Calculated properties

crystal, space group, system, method, mean atomic volume [A^3/atom], observed
ZnNi12O6(OH)10F4, "C2/m, No. 12", -, r²SCAN+U, 8.6, -
Ta4ReSb11O32, "P1, No. 1", non-spin-polarized, r²SCAN, 13.4, -
NaCu5S3, "C2/c, No. 15", -, r²SCAN, 16.4, -
Ti4O5, "I4/m, No. 87", -, r²SCAN, 10.0, -
AlI3, "P21/c, No. 14", -, r²SCAN+rVV10, 40.9, volume = 41.17 Å³/atom (diffraction)
MgSc8In22TcS48, "R3, No. 146", -, r²SCAN, 21.9, -
Sr2MgCdAs2Se, "P63mc, No. 186", -, r²SCAN, 27.1, -
Nd10SiO4(AsO4)9, "I-4, No. 82", -, r²SCAN, 12.7, -
Cu(NO3)2, "Pmc21, No. 26", -, r²SCAN+U+rVV10, 13.4, Cu(NO3)2 (Pmn21): volume = 12.92 Å³/atom (diffraction)
Rh2CoGe, "Fm-3m, No. 225", -, r²SCAN, 13.2, -
CoPd2Sn3Te3, "Pca21, No. 29", -, r²SCAN, 22.7, -
Na2Si(PO4)2, "P-3, No. 147", -, r²SCAN, 11.7, -
SrSi4O9, "C2/m, No. 12", -, r²SCAN, 13.7, -
Rb3Mg2BrCl6, "P4/mmm, No. 123", -, r²SCAN+rVV10, 27.6, -
Ba2Sr2O(O2)3, "Pmma, No. 51", -, r²SCAN+rVV10, 16.6, -
SnGe8, "P-3, No. 147", -, r²SCAN+rVV10, 23.8, -
W2MoS6, "Cmcm, No. 63", -, r²SCAN+D4, 18.2, -
NiSn4, I41/amd, -, r²SCAN, 23.6, -
CsAgF4, "Cmc21, No. 36", -, r²SCAN, 21.4, -
Ca2Mg2ThGe3O12, Ibca, -, r²SCAN, 12.3, -
LiNd3CuHf(SO4)4(TeO3)4, "P1, No. 1", -, r²SCAN+U, 14.8, -
Ge3AsTe4, "Imm2, No. 44", -, r²SCAN+rVV10, 26.1, -
Sr2Si3O8, P21/c, -, PBE0, 14.8, -
LiZnSiO3(OH), "P21, No. 4", -, r²SCAN+D4, 10.0, -